Calculated properties

NiP2O6 [C2/c]; r²SCAN+U; maximum sphere-projected spin moment 1.74 μ_B
NaMgNiAtO6 [P312]; r²SCAN+U; maximum sphere-projected spin moment 1.70 μ_B
MnInCrS4 [Imma]; r²SCAN; maximum sphere-projected spin moment 4.17 μ_B; energy difference E_non-AM − E_AM between the most stable non-altermagnetic and altermagnetic orders -15 meV per magnetic atom
Fe2MnAl [I4mm]; r²SCAN; maximum sphere-projected spin moment 3.38 μ_B
CrHfNbO6 [P42nm]; r²SCAN+U; maximum sphere-projected spin moment 2.44 μ_B; energy difference E_non-AM − E_AM between the most stable non-altermagnetic and altermagnetic orders -0.9 meV per magnetic atom
beta-CaCr2O4; r²SCAN+U; maximum sphere-projected spin moment 2.42 μ_B; energy difference E_non-AM − E_AM between the most stable non-altermagnetic and altermagnetic orders -4.3 meV per magnetic atom [lab value: ordered moment = 2.88 μB (for Cr, 1.5 K, neutron powder diffraction)]
parageorgbokiite (Cu5O2(SeO3)2Cl2); r²SCAN+U; maximum sphere-projected spin moment 0.67 μ_B; energy difference E_non-AM − E_AM between the most stable non-altermagnetic and altermagnetic orders -4.8 meV per magnetic atom
Ba2FeSbO6 [Fm-3m]; r²SCAN+U; maximum sphere-projected spin moment 4.02 μ_B
Ca3Cu2O5 [Immm]; r²SCAN; maximum sphere-projected spin moment 0.48 μ_B
Mg2CoZn [Imm2]; r²SCAN; maximum sphere-projected spin moment 1.65 μ_B
TiCo2Zn [Fm-3m]; r²SCAN; maximum sphere-projected spin moment 1.15 μ_B
Sc2CoAs2 [P63/mmc]; r²SCAN; maximum sphere-projected spin moment 1.16 μ_B
LiBa4U3O12 [Im-3m]; r²SCAN+U; maximum sphere-projected spin moment 0.85 μ_B
CoIr3 [Cmmm]; r²SCAN; maximum sphere-projected spin moment 2.06 μ_B
Sr4Ir6O19 [I23]; r²SCAN; maximum sphere-projected spin moment 0.51 μ_B
Cr3Ti4(PO4)6 [P-1]; r²SCAN+U; maximum sphere-projected spin moment 3.18 μ_B
Co3Ru [P-6m2]; r²SCAN; maximum sphere-projected spin moment 1.94 μ_B
Ti4Mn2Si5 [Ibam]; r²SCAN; maximum sphere-projected spin moment 2.35 μ_B; energy difference E_non-AM − E_AM between the most stable non-altermagnetic and altermagnetic orders -315 meV per magnetic atom
CaCuCmO3Cl [P4/nmm]; r²SCAN+U; maximum sphere-projected spin moment 6.33 μ_B
LiUN2 [I41/amd]; r²SCAN; maximum sphere-projected spin moment 0.95 μ_B
Sc3TiCu4 [P4/mmm]; r²SCAN; maximum sphere-projected spin moment 0.68 μ_B
Zn2MnSbO6 [P21/m]; r²SCAN+U; maximum sphere-projected spin moment 3.37 μ_B; energy difference E_non-AM − E_AM between the most stable non-altermagnetic and altermagnetic orders -9.5 meV per magnetic atom
MgV2O4 [Cm]; r²SCAN+U; maximum sphere-projected spin moment 1.50 μ_B [lab value: MgV2O4 (tetragonally distorted spinel, I-4m2): ordered moment = 0.47 μB (for V, neutron diffraction)]
AgCd(SO4)2 [C2/m]; r²SCAN; maximum sphere-projected spin moment 0.45 μ_B